DFT results

pyrite-type GeN₂ (space group Pa3̄) | DFT-HSE06 | computed minimum vertical gap between the valence and conduction bands: 4.46 eV
kesterite Cu₂ZnGeS₄ | DFT-HSE06 | computed minimum vertical gap between the valence and conduction bands: 1.91 eV [measured: band gap 2.07 eV (300 K, optical transmission)]